Simulation summary

## tin selenide (space group P3m1), at the lattice parameters of GeSe
HSE results
DOS within ~0.2 eV of E_F: 0.085 states/eV per atom

## ordered SnS₁.₅Se₀.₅ (space group C2/m)
rVV10 results
computed smallest valence-to-conduction band gap at the same k-point: 0.574 eV

## ZrRuFeSn (space group F-43m), +2.4% uniaxial strain along [110], other dimensions held
r²SCAN results
energy difference ΔE with respect to the unstrained lattice: 9.237 meV atom⁻¹
tension-positive uniaxial stress: 7.551 GPa

## Cl₄LiMgRb (space group I4mm)
GGA-PBEsol results
remark: without LO-TO splitting
maximum zone-center phonon frequency (no LO-TO splitting): 410 cm-1

## α-molybdenum ditelluride, +2% uniaxial strain parallel to [0001]
r²SCAN+rVV10 results
lowest zone-center optical phonon frequency (negative if imaginary): 20.62 cm-1
average lattice thermal conductivity at 300 K: 18.59 W/(m·K)
basal-plane (⊥ c) lattice thermal conductivity at T = 300 K: 27.13 W/(m·K)
average lattice thermal conductivity of the isotopically pure crystal at 300 K: 19.84 W/(m·K)
expt.: unstrained MoTe2 (P63/mmc): thermal conductivity = 2.5 W/(m K) (single crystal, along c, 300 K, TDTR), thermal conductivity = 19 W/(m K) (single crystal, in the basal plane, 300 K, beam-offset TDTR)

## AuCa₂CuN (space group P4/mmm)
HSE results
bulk modulus B_0: 72 GPa

## Ba2SrMg2Bi4 (space group C2/m)
r²SCAN+rVV10 results
volume per atom: 35.4 Å³/atom

## ordered AlAs₀.₂Sb₀.₈ (space group R3m), at a pressure of 1 GPa
GGA-PBEsol results
computed bandgap: 0.43 eV

## Nb₅Ru (space group P4/mmm)
PET-OMat-S (machine-learned potential) results
enthalpy of formation: -0.12 eV atom⁻¹

## Br₂HgI₂Pb (space group C2/m)
vdW-DF3-opt2 results
lowest zone-center optical phonon frequency (negative if imaginary): 21.53 cm-1

## HfS₃Se₅V₃ (space group P3m1), at the lattice parameters of HfSn₃S₃Se₅
HSE06+D3(BJ) results
magnetization M: 0.26 μB/atom

## AgCu₂Pt (space group P-6m2)
EAM (force field) results
second-order elastic constant C44: 23.95 GPa
polycrystalline Poisson's ratio ν (Hill average): 0.353
longitudinal wave velocity of the polycrystalline aggregate: 3.461 km s⁻¹
S-wave velocity of the polycrystalline material: 1.649 km s⁻¹
elastic Debye temperature θ_D: 229.7 K

## HfSeTe (space group P3m1), at a pressure of 4.5 GPa
r²SCAN+rVV10 results
computed bandgap: 0.00 eV

## AuF₂Na (space group P2₁/m)
GGA-PBEsol results
volume per atom: 13.8 Å³/atom

## Zr8TaW (space group P-1)
r²SCAN results
remark: doubtful: the cell and its end members may not have kept one structure
enthalpy of mixing ΔH_mix from the I4/m end members Zr₄W and Zr₄Ta: -8.731 meV atom⁻¹

## Cs3Au2I (space group Immm), -3% uniaxial strain along [001]
GGA-PBEsol results
remark: without LO-TO splitting
maximum zone-center phonon frequency (no LO-TO splitting): 85 cm-1

## Ag₂Ca₃Ga (space group Cmmm)
HSE results
computed bandgap: 0.00 eV

## SnZr₃ (space group Cmcm)
PET-OMat-S (machine-learned potential) results
remark: without LO-TO splitting
maximum zone-center phonon frequency (no LO-TO splitting): 202 cm-1

## AuBr₃FKRb (space group Pm)
SevenNet-l3i5 (machine-learned potential) results
polycrystalline shear modulus in the Voigt-Reuss-Hill approximation: 3.55 GPa
Hill Young's modulus E_H: 9.24 GPa
polycrystalline Poisson's ratio ν (Hill average): 0.301
longitudinal wave velocity of the polycrystalline aggregate: 1.719 km s⁻¹
S-wave velocity of the polycrystalline material: 0.918 km s⁻¹
elastic Debye temperature θ_D: 95.51 K

## cyanogen (space group Pbca), at a pressure of 3 GPa
RS-DDH results
computed smallest valence-to-conduction band gap at the same k-point: 7.310 eV

## Ag₂AsCuS₄ (space group I-42m)
HISS results
computed bandgap: 1.95 eV

## Ni₂SnY₂ (space group Immm)
r²SCAN results
remark: without LO-TO splitting
maximum zone-center phonon frequency (no LO-TO splitting): 203 cm-1

## GaN₂SiV₄ (space group P-6m2)
HSE12 results
DOS within ~0.2 eV of E_F: 0.545 states/eV per atom

## AgAlSe₄Sn (space group I-4)
r²SCAN results
remark: without LO-TO splitting
maximum zone-center phonon frequency (no LO-TO splitting): 363 cm-1